First-principles data

Experiment gives CrSBr (Pmmn) a band gap of 1.5 eV (FeOCl type, electronic gap, approximate). Within evGW@r2SCAN, CrSBr (Pmmn, orthorhombic) is found to have a calculated electronic band gap of 2.58 eV. CaLi$_{4}$As$_{2}$ (R$\bar{3}$m, rhombohedral) was studied in DD-RSH-CAM, where its calculated min. direct gap equals 2.610 eV. TiAg5 (Cmmm) was studied in PBEsol (remark: without LO-TO splitting), where its highest Γ-point phonon frequency equals 206 1/cm. Within LAK, C7H8N4Te (P21) (-3% biaxial strain in the (010) plane, other dimensions held) (remark: doubtful) is found to have an average electron effective mass of 4.44 mₑ. C$_{3}$H$_{6}$N$_{8}$ (P$\bar{1}$, triclinic) (under an applied pressure of 4 GPa) was studied in LDA (remark: doubtful), where its average electron effective mass equals 4.55 mₑ. Within PBEsol, Ba$_{3}$Au$_{2}$Zn$_{2}$P$_{4}$ (P$\bar{3}$m1, trigonal) ((0001) biaxial strain, ε = -3%) is found to have a mean atomic volume of 23.0 A^3/atom. Within HSE06, WCo$_{3}$Si$_{5}$ (I$\bar{4}$m2, tetragonal) ((001) biaxial strain, ε = +0.8%) is found to have a mean atomic volume of 13.1 A^3/atom. Within evGW@r2SCAN, La$_{4}$Y$_{3}$AlO$_{12}$ (P$\bar{1}$, triclinic) ((100) biaxial strain, ε = -1.2%) is found to have a calculated min. direct gap of 8.267 eV. Within PBEsol, FeNiCu$_{2}$ (P4mm, tetragonal) is found to have a mean atomic volume of 11.1 A^3/atom. Within M06-HF, C$_{10}$H$_{6}$Te$_{2}$ (P$\bar{1}$, triclinic) is found to have a calculated electronic band gap of 7.97 eV. NbCo (R$\bar{3}$m, rhombohedral) was studied in MS-PBEl, where its net magnetization equals 0.73 μ_B/atom. Be$_{4}$Zn$_{2}$Se$_{5}$Te (P3m1, trigonal) was studied in PET-OMat-S (machine-learned potential), where its second-order elastic constant C$_{44}$ equals 32.04 GPa, its polycrystalline Poisson's ratio ν (Hill average) equals 0.247, its longitudinal sound speed in the polycrystalline material equals 4.886 km/s, its transverse elastic wave velocity in the polycrystal equals 2.831 km/s and its Θ$_{D}$ (elastic) equals 342.7 K. Experiment gives unstrained C16H11ClO (P1) a volume of 10.22 Å³/atom (100 K, diffraction). Within r2SCAN+D3(BJ), C16H11ClO (P1) (+0.75% uniaxial strain along [010]) is found to have a mean atomic volume of 9.9 A^3/atom. MgPb$_{2}$Zn$_{3}$Te$_{6}$ (P3m1, trigonal) was studied in WC (remark: doubtful: it includes the strain energy of another functional's geometry), where its formation enthalpy equals -0.34 eV/atom. Within r2SCAN, CMn2 (#12) (↑↓↑↓ spin order) is found to have an electronic density of states near the Fermi level (within about 0.4 eV) of 0.556 states/eV per atom and a maximum local spin moment of 2.745 μB. Lu$_{3}$NiGa$_{2}$In$_{3}$ (P$\bar{6}$2m, hexagonal) was studied in OFR2, where its electronic density of states near the Fermi level (within about 0.2 eV) equals 0.268 states/eV per atom. Within r2SCAN, RbAgSiH$_{6}$ (P312, trigonal) is found to have a hole effective mass (harmonic mean over directions) of 0.746 mₑ. CdCoO$_{2}$ (P4/mmm, tetragonal) was studied in r2SCAN, where its cell length a equals 3.158 Å, its c-axis length equals 4.655 Å, its volumetric mass density equals 7.275 g/cm3 and its avg. NN distance r$_{NN}$ equals 2.233 Å. Experiment gives MgS (Fm-3m) a volume of 17.61 Å³/atom (diffraction). MgS (P3m1) was studied in PBEsol, where its mean atomic volume equals 22.6 A^3/atom. Within MACE-MPA-0 (machine-learned potential), DyCsSe2 (R-3m) is found to have a mean atomic volume of 33.2 A^3/atom. Within r2SCAN, RuAlO$_{3}$ (R$\bar{3}$, rhombohedral) is found to have a net magnetization of 0.20 μ_B/atom. Within r2SCAN, Li4HF3 (Pm-3m) (+1.5% uniaxial strain along [111]) is found to have an energy relative to the unstrained structure of 0.596 meV per atom and a longitudinal stress in uniaxial tension (+) or compression (−) of 2.229 GPa. Within PET-MAD-S 1.6 (machine-learned potential), Mo$_{4}$IrRhCu$_{2}$ (P4/mmm, tetragonal) (-4.5% (001) biaxial strain, out-of-plane dimension fixed) is found to have an energy relative to the unstrained structure of 110.4 meV per atom and a mean in-plane stress (negative in compression) of -31.70 GPa. Within HSE12, Rb$_{2}$LiScH$_{6}$ (Fm$\bar{3}$m, cubic) is found to have a mean atomic volume of 15.2 A^3/atom. SrMgYTaO$_{6}$ (F$\bar{4}$3m, cubic) was studied in r2SCAN, where its mean atomic volume equals 12.2 A^3/atom. Within LDA, Cu$_{2}$TeI$_{6}$ (R$\bar{3}$, rhombohedral) (remark: doubtful) is found to have an average electron effective mass of 0.48 mₑ. Within AM05, Ba$_{2}$CoAuN$_{2}$ (Pmmm, orthorhombic) (cell parameters taken from Ba$_{2}$CoCuN$_{2}$) is found to have a calculated electronic band gap of 0.00 eV. Fe$_{2}$MnNi$_{5}$ (Pmmm, orthorhombic) was studied in LDA, where its electronic density of states near the Fermi level (within about 0.2 eV) equals 1.086 states/eV per atom, its spin polarization P close to the Fermi level equals -11.49 % and its maximum local spin moment equals 2.542 μB. Experiment gives FeSi2 (P4/mmm) a volume of 12.88 Å³/atom (diffraction). FeSi$_{2}$ (P4/mmm, tetragonal) was studied in WC, where its mean atomic volume equals 12.4 A^3/atom. ScBiS$_{3}$ (R3c, rhombohedral) ((0001) biaxial strain, ε = -2%) was studied in HSE06, where its mean atomic volume equals 23.5 A^3/atom. La$_{2}$OSeF$_{2}$ (R$\bar{3}$m, rhombohedral) was studied in SevenNet-0 (machine-learned potential), where its K$_{0}$ equals 80 GPa. Within SCAN+rVV10, Li3ClI2 (Imm2) is found to have a hole effective mass (harmonic mean over directions) of 1.113 mₑ.